Calculated properties

When tetragonal Rb2KInF6 is calculated with PBE0, the computed widest gap near the Fermi level is 8.333 eV and the computed gap between filled and empty levels is 8.333 eV.

When 24R-SiC is calculated with HSE12, the computed widest gap near the Fermi level is 2.943 eV and the computed gap between filled and empty levels is 2.943 eV. When SiC (R3m) is measured, the band gap is 2.73 eV (24R, indirect, exciton energy gap, free-exciton binding energy not added, low temperature, optical absorption and luminescence).

When a Pb_Ti center in CaTiF5 (C2/c) (x_Pb = 25%) is calculated with hybrid DFT (HSE06), the computed widest gap near the Fermi level is 1.963 eV, the computed gap between filled and empty levels is 0.047 eV, the net spin moment of the cell is 2 μB and the largest spin moment on one atom is 0.755 μB.

When Ru substituting for V in scheelite-type YVO4 (I41/a) (1 in 4) is calculated with DD-r2SCANH (remark: doubtful), the computed widest gap near the Fermi level is 2.813 eV. In the lab, undoped YVO4 (I41/amd) shows an optical gap of 4.0 eV (approximate absorption edge).

We ran GW (G0W0@r2SCAN) on RbCdZrF7 (Cmcm) and found that its computed widest gap near the Fermi level is 8.759 eV and its computed gap between filled and empty levels is 8.759 eV.

We ran DD-r2SCANH on MgZn3O4 (C2/m) and found that its computed widest gap near the Fermi level is 4.071 eV and its computed gap between filled and empty levels is 4.071 eV. In the lab, Mg0.25Zn0.75O (alloy, wurtzite, P63mc) shows a band gap of 3.8 eV (film, 300 K, optical absorption).

We ran r2SCAN0 on Ga substituting for Mo in scheelite-type BaMoO4 (I41/a) (12.5% Ga) and found that its computed widest gap near the Fermi level is 2.496 eV, its computed gap between filled and empty levels is 1.591 eV, its net spin moment of the cell is 3 μB and its largest spin moment on one atom is 0.672 μB. Measurements on undoped BaMoO4 (I41/a) find a band gap of 4.43 eV (Urbach fit of absorption edge).

We ran DFT (LDA) on two-layer pseudowollastonite (CaSiO3) and found that its computed widest gap near the Fermi level is 4.779 eV and its computed gap between filled and empty levels is 4.779 eV.

We ran hybrid DFT (HSE06) on a Fe_Ni center in MgNiO2 (Pmmm) (substitution level 1/8) (remark: doubtful) and found that its computed widest gap near the Fermi level is 2.905 eV.

When CaC2-type BaO2 is calculated with hybrid DFT (HSE06), the computed widest gap near the Fermi level is 3.816 eV and the computed gap between filled and empty levels is 3.816 eV.

When KYIn2I6 (R3) is calculated with DSH, the computed widest gap near the Fermi level is 4.233 eV and the computed gap between filled and empty levels is 4.233 eV.

When a neutral Cl vacancy (1-fold site) in LiCl2 (P-1) (24-atom cell) is calculated with PBE0 (remark: doubtful), the computed widest gap near the Fermi level is 3.391 eV.

When a neutral Va_Ga center (site 3 of 6) in Ga6AlN7 (Cm) (simulation box of 28 atoms) is calculated with hybrid DFT (HSE06) (remark: doubtful: the moment doesn't fit the electron count, so bands are partly filled on this k-mesh), the computed widest gap near the Fermi level is 1.343 eV, the computed gap between filled and empty levels is 0.000 eV, the net spin moment of the cell is 2 μB and the largest spin moment on one atom is 0.664 μB.

We ran hybrid DFT (HSE06) on a neutral Va_Se center (site 4 of 6) in Ag2In2SiSe6 (Cc) (simulation box of 44 atoms) and found that its computed widest gap near the Fermi level is 1.672 eV and its computed gap between filled and empty levels is 1.672 eV. In experiments on undoped Ag2In2SiSe6 (Cc), the band gap is 1.76 eV (100 K, optical absorption edge).

When a S_N center (site 2 of 2) in MgCN2 (Pnma) (substitution level 1/16) is calculated with hybrid DFT (HSE06), the computed widest gap near the Fermi level is 2.371 eV, the computed gap between filled and empty levels is 2.371 eV, the net spin moment of the cell is 1 μB and the largest spin moment on one atom is 0.159 μB.

When a neutral H_i center in NaLaRuH6 (F-43m) (simulation box of 72 atoms) is calculated with hybrid DFT (HSE06), the computed widest gap near the Fermi level is 3.416 eV and the computed gap between filled and empty levels is 0.000 eV.